At the SevenNet-l3i5 (machine-learned potential) level, the orthorhombic Nb2WVO8(010) surface in Cmm2, #35 (3.4-Å-thick slab) (remark: not the ground state) shows a surface energy σ of 0.95 J m⁻².
According to MACE-MPA-0+D3(BJ) (machine-learned potential), Sn3SiC4 in P-43m has an incompressibility of 172 GPa.
At the PBE level, rhombohedral ordered In0.5Ga1.5O3 in R3, #146 (remark: doubtful: it includes the strain energy of another functional's geometry) shows a formation energy of -1.70 eV per atom.
According to rigid-ion Morse (force field), tetragonal ordered Ba0.5Ca0.5ZrO3 in I-42m, #121 has an average volume per atom of 14.0 A^3/atom.
At the PBE level, MgZnSiO4 in Imma shows an electron effective mass of 0.33 m_0.
At the MACE-MPA-0 (machine-learned potential) level, Al2CO in R3m shows an average volume per atom of 11.6 A^3/atom.
At the PBE level, the tetragonal Mn2ZnAl(110) surface in P4/mmm, #123 (5.8-Å-thick slab) shows a magnetic moment of 1.55 μB/atom.
According to HSE06@PBE, the (10-10) surface of wurtzite AlAs in P63mc (14.0 Å film) has an E_vac − E_VBM of 5.71 eV. Experimentally, AlAs (F-43m) has an ionisation energy of 6 eV.
At the LDA level, the orthorhombic Ga3PAs2(010) surface in Imm2, #44 (6.0-Å-thick slab) shows an E_vac − E_VBM of 5.26 eV.
At the PBE level, the orthorhombic SnSi2CGe2(010) surface in Imm2, #44 (5.8-Å-thick slab) shows a computed energy band gap of 0.00 eV.
According to PBE, the (001) surface of Nb in Im-3m (9.9 Å film) has an average distance from each atom to its closest neighbor of 2.787 Å, a separation of the film's two opposite outermost atomic planes of 7.917 Å and a min. internuclear distance of 2.758 Å.
According to r2SCAN, the neutral point defect C_i in hexagonal ZrN (zirconium nitride) in P63/mmc, #194 (simulation box of 36 atoms) has a density of states within about 0.4 eV of the Fermi energy of 0.260 states/eV per atom.
At the HSE06@PBE level, the monoclinic ordered AlAs0.75Sb0.25(010) surface in Cm, #8 (4.1-Å-thick slab) shows a computed energy band gap of 2.44 eV.
According to PBEsol+D3, the beta-gallium oxide(100) surface (17.9-Å-thick slab) (remark: doubtful: it includes the strain energy of another functional's geometry) has a surface energy σ of 0.85 J m⁻².
At the PET-MAD-S 1.6+D3(BJ) (machine-learned potential) level, rhombohedral TiSiC2 in R3m, #160 (remark: without LO-TO splitting) shows a maximum zone-center phonon frequency (no LO-TO splitting) of 799 1/cm.
At the PBEsol level, the tetragonal ordered Sr0.5Ca0.5TiO3(100) surface in I-42m, #121 (10.8-Å-thick slab) shows an average distance from each atom to its closest neighbor of 1.977 Å, a separation of the film's two opposite outermost atomic planes of 10.05 Å and a min. internuclear distance of 1.764 Å.
According to HSE06@PBE, the (010) surface of orthorhombic BiSI (bismuth sulfoiodide) in Pnma, #62 (4.2-Å-thick slab) has a computed energy band gap of 2.62 eV. In experiments on bulk BiSI (Pnma), the band gap is 1.63 eV (band-edge photoluminescence peak at room temperature).
According to PET-MAD-S 1.6 (machine-learned potential), monoclinic Ga2Al2NAs2P in Pm, #6 has a formation energy of -0.42 eV per atom.
According to PBE, the orthorhombic FeNiGe2(010) surface in Pmn21, #31 (5.5-Å-thick slab) (remark: doubtful: it includes the strain energy of another functional's geometry) has a surface energy σ of 2.07 J m⁻².
At the PET-OMAD-S (machine-learned potential) level, the neutral point defect V_Cu in pyrite copper disulfide (24-site supercell, μ_S at the S-rich limit) shows a formation enthalpy of 0.51 eV.
At the WC level, the (11-20) surface of CuPt-ordered In2AsSb in R3m (8.9 Å film) shows an EA of 3.90 eV.
At the PBE level, GaAl4BAs6 in Cm shows a theoretical density of 4.024 g/cc, an average distance from each atom to its closest neighbor of 2.352 Å, an a of 14.75 Å, a lattice parameter b of 3.940 Å, a lattice parameter c of 9.417 Å and a β angle of the conventional unit cell of 105.8 degrees.
According to PBEsol, monoclinic ordered PdGe0.5Si0.5 in Cm, #8 (remark: doubtful: it includes the strain energy of another functional's geometry) has a formation energy of -0.56 eV per atom.
At the PBEsol level, the rhombohedral NaLi6Sc(10-10) surface in R-3m, #166 (5.8-Å-thick slab) shows a surface energy σ of 0.42 J m⁻².